Simulation summary

HSE predicts that CaPt3B (P4mm) has a calculated band gap of 0.00 eV.

GGA-PBEsol gives SnGe (P3m1) ((11-20) plane strained biaxially by +1.5%, remaining dimensions unchanged) a calculated band gap of 0.00 eV.

When unstrained ZnS (F-43m) is measured, the highest zone-centre phonon is 277 cm⁻¹ (Raman scattering at room temperature). r²SCAN gives 10H-zinc sulfide ((0001) plane strained biaxially by -2.4%, remaining dimensions unchanged) (remark: without LO-TO splitting) a highest zone-center phonon of 361 cm⁻¹.

r²SCAN gives GaP2 (Pa-3) (at the lattice parameters of SiP2) an electron-phonon coupling constant λ of 0.397 and an electrons' mean free path at 300 K of 9.112 nm.

LDA predicts that Hf5ZrO6 (P-6) ([1-100]–[0001] shear strain: +4.5%) has a density of states within about 0.4 eV of the Fermi level of 0.078 states/eV per atom.

PET-OMat-S (machine-learned potential) predicts that Mg3NbN3 (Cmcm) has a formation energy of -0.75 eV per atom.

WC predicts that antifluorite rubidium telluride has a volume of 50.2 Å³ per atom.

HSE gives InGa3P4 (P3m1) (at the lattice parameters of InGa3As4) a calculated band gap of 1.24 eV.

r²SCAN gives CoIrGe2 (Pmc21) (at the lattice parameters of RuIrGe2) a mean distance to the nearest neighbour of 2.416 Å and a mean distance from the Co site to its 6 nearest neighbours of 2.457 Å.

HSE gives CsRbHgGeSe4 (I222) a formation energy of -0.79 eV per atom.

r²SCAN gives distrontium cuprate (Immm) ((001) plane strained biaxially by +2.4%, remaining dimensions unchanged) (remark: without LO-TO splitting) a highest zone-center phonon of 486 cm⁻¹.

GGA-PBEsol gives Rb2MgCdF6 (Fm-3m) (+2.25% biaxial strain in the (001) plane) an energy relative to the unstrained cell of 5.976 meV/atom and a mean in-plane stress, positive in tension of 2.688 GPa.